Computed values

[rVV10] Ti2Ge (P4/nmm): near-Fermi-level density of states (DOS, window half-width ≈ 0.2 eV) = 0.913 states/eV per atom
[rVV10] Al5Ni2IrRu2 (P4mm), +3% uniaxial deformation along [100]: near-Fermi-level density of states (DOS, window half-width ≈ 0.2 eV) = 0.429 states/eV per atom
[LDA] ZnMnGe (P4/nmm) (remark: not the ground state): near-Fermi-level density of states (DOS, window half-width ≈ 0.2 eV) = 0.663 states/eV per atom, spin polarization P close to the Fermi level = -23.71 %, highest spin magnetic moment among all atomic sites = 2.128 μ_B
[vdW-DF3-opt2] Ag3Au (I4/mmm), -3% isotropic strain within the (001) plane: near-Fermi-level density of states (DOS, window half-width ≈ 0.2 eV) = 0.258 states/eV per atom, avg. Fermi velocity vF = 13.09 10⁵ m/s, strain-induced change in total energy = 11.40 meV per atom, average in-plane stress (σxx + σyy)/2 (tensile > 0) = -3.729 GPa
[r2SCAN+rVV10] CuLuNO (P4/mmm): near-Fermi-level density of states (DOS, window half-width ≈ 0.2 eV) = 0.471 states/eV per atom, avg. Fermi velocity vF = 3.681 10⁵ m/s
[MS-PBEl] In2Au3As5 (R3m): near-Fermi-level density of states (DOS, window half-width ≈ 0.2 eV) = 0.538 states/eV per atom
[r2SCAN+SOC] Ta (Im-3m): near-Fermi-level density of states (DOS, window half-width ≈ 0.2 eV) = 1.312 states/eV per atom, avg. Fermi velocity vF = 5.913 10⁵ m/s, polarization-averaged intraband plasma energy = 8.694 eV, direction-averaged ρλ = 4.360 10⁻¹⁶ Ω m² [experiment: plasma energy = 6.2 eV]
[LDA (VWN)] VNbCSn (P-6m2): near-Fermi-level density of states (DOS, window half-width ≈ 0.2 eV) = 0.592 states/eV per atom
[GGA-PBEsol] LiPdP (F-43m): near-Fermi-level density of states (DOS, window half-width ≈ 0.2 eV) = 0.512 states/eV per atom, avg. Fermi velocity vF = 7.290 10⁵ m/s, GH = 31.92 GPa, polycrystalline Young's modulus (Hill) = 86.87 GPa, elastic stiffness c11 = 145.8 GPa, elastic stiffness c12 = 83.26 GPa
[GGA-PBEsol] Ti2VSe6 (R-3), with the lattice vectors of SnTi2Se6: near-Fermi-level density of states (DOS, window half-width ≈ 0.2 eV) = 0.603 states/eV per atom, spin polarization P close to the Fermi level = 74.62 %, highest spin magnetic moment among all atomic sites = 1.714 μ_B
[GGA-PBEsol] Nb (Fd-3m): near-Fermi-level density of states (DOS, window half-width ≈ 0.2 eV) = 0.992 states/eV per atom, polarization-averaged intraband plasma energy = 4.061 eV, direction-averaged ρλ = 12.79 10⁻¹⁶ Ω m² [experiment: Nb (Im-3m): plasma energy = 7.21 eV (from infrared Drude fit, optical), product of resistivity and mean free path = 3.72 10⁻¹⁶ Ω m² (the material constant of Mayadas et al.)]
[MS0] Zn3AuPt2 (P4/mmm): near-Fermi-level density of states (DOS, window half-width ≈ 0.2 eV) = 0.243 states/eV per atom